We ran r2SCAN meta-GGA on LaMg2GaGe (I4mm) and found that its unscreened Drude plasma energy is 3.75 eV, its minimum unscreened plasma energy over polarizations is 3.33 eV, its lowest plasmon energy is 13.14 eV, its opaque-surface solar absorptance α_sol is 44 %, its luminous transmittance of a 10 nm thick film is 26 % and its spectral width of the hyperbolic regime is 0.00 eV. We ran r2SCAN meta-GGA on LaSbO (I4/mmm) and found that its ratio of absorption cross-section to particle volume for a small sphere suspended in water at wavelengths of 400 to 700 nm is 33 μm²/μm³ and its ratio of absorption cross-section to particle volume for a small sphere suspended in water at wavelengths of 700 to 1350 nm is 1.7 μm²/μm³. We ran r2SCAN meta-GGA on AgBa4Pd3 (Pmm2, #25) and found that its ratio of absorption cross-section to particle volume for a small sphere suspended in water at wavelengths of 400 to 700 nm is 21 μm²/μm³ and its ratio of absorption cross-section to particle volume for a small sphere suspended in water at wavelengths of 700 to 1350 nm is 7.8 μm²/μm³. When AlMnO5Y (Pbam, #55) is calculated with r2SCAN+U shifted to the HSE06 gap, the direct absorption edge (α = 1 μm⁻¹) is 3.99 eV, the calculated E_onset − E_g is 0.21 eV, the direct absorption edge (α = 10 μm⁻¹) is 4.17 eV, the direct-transition absorption coefficient α(589 nm) is 0.00 per μm and the ideal solar cell efficiency for a 0.5 μm thick absorber with direct absorption only is 0.1 %. We ran HSE06 hybrid DFT on KMoNpO6 (P-31c, #163) and found that its calculated band gap is 1.9 eV. We ran r2SCAN+rVV10 on C8H6Br2CuN2 (C2/m) and found that its cell volume per atom is 11 Å³/atom. As measured, C8H6Br2CuN2 (C2/m) has a volume of 11.80 Å³/atom (138 K, diffraction). We ran r2SCAN+rVV10 on 119Sn Mössbauer spectroscopy of Cl12Mg3Rb4Sn (Im-3m, #229) and found that its Sn isomer shift δ (vs. CaSnO3 or SnO2) is 4.44 mm/s and its electric quadrupole splitting at the tin nucleus is 0.00 mm/s. When TaNiCuAl (F-43m) is calculated with r2SCAN meta-GGA, the wavelength of the dip in reflectivity is 400 nm and the dip reflectance is 41 %.